La4NiSb2As2 (space group P63/mmc) by DFT (r2SCAN) -> cell volume per atom 28.9 Å3/atom
InAlO3 (space group C2/m) by DFT (PBE) -> cell volume per atom 12.2 Å3/atom
ThFe4As2 (space group P42/mnm) by DFT (r2SCAN) -> cell volume per atom 15.8 Å3/atom
TlLaTiO4 (space group P4/nmm) by DFT (r2SCAN) -> cell volume per atom 15.7 Å3/atom
K2ZnCl4 (space group P21) by DFT (PBE) -> cell volume per atom 31.1 Å3/atom; vs measured: K2ZnCl4 (Pna21): volume 28.69 Å³/atom (diffraction)
KFeO3 (space group Fd-3m) by DFT (PBE) -> cell volume per atom 12.5 Å3/atom
HfIrAs (space group Pnma) by DFT (r2SCAN) -> cell volume per atom 16.3 Å3/atom
Ti3Tc (space group Fm-3m), no spin by DFT (r2SCAN) -> cell volume per atom 15.8 Å3/atom
CdSnF6 (space group R-3) by hybrid DFT (HSE06) -> cell volume per atom 17.0 Å3/atom; vs measured: volume 15.06 Å³/atom (diffraction)
MgVCo2 (space group Fm-3m) by DFT (r2SCAN) -> cell volume per atom 12.5 Å3/atom
FeCo2Ni2Al3 (space group Fmmm) by DFT (r2SCAN) -> cell volume per atom 11.6 Å3/atom
Y(CN2)I (space group P21/m) by r²SCAN+rVV10 -> cell volume per atom 21.1 Å3/atom
Rb2HgF4 (space group I4/mmm) by HSEsol -> cell volume per atom 20.1 Å3/atom
Cs3NaSn4 (space group Cmcm) by DFT (PBE) -> cell volume per atom 48.0 Å3/atom
Mg2PtBe (space group P63/mmc) by r²SCAN+rVV10 -> cell volume per atom 16.0 Å3/atom
NaZn4As3 (space group P4/mmm) by r²SCAN+rVV10 -> cell volume per atom 20.4 Å3/atom; vs measured: NaZn4As3 (R-3m): volume 20.61 Å³/atom (200 K, diffraction)
K2MnP (space group P4/nmm) by DFT (PBE) -> cell volume per atom 36.6 Å3/atom
Li3AgS2 (space group R-3c) by DFT (PBE) -> cell volume per atom 17.4 Å3/atom
SrAl2Se4 (space group I422) by HSEsol -> cell volume per atom 26.0 Å3/atom
Mn2Co4GeSi (space group R-3m) by DFT (r2SCAN) -> cell volume per atom 11.2 Å3/atom
La2MnO4 (space group I4/mmm) by r²SCAN+U -> cell volume per atom 14.2 Å3/atom
TlLuS2 (space group P-3m1) by DFT (r2SCAN) -> cell volume per atom 25.4 Å3/atom
Ti3Mo2As4 (space group Cm) by DFT (r2SCAN) -> cell volume per atom 17.8 Å3/atom
V2Ru (space group I4/mmm) by DFT (r2SCAN) -> cell volume per atom 13.2 Å3/atom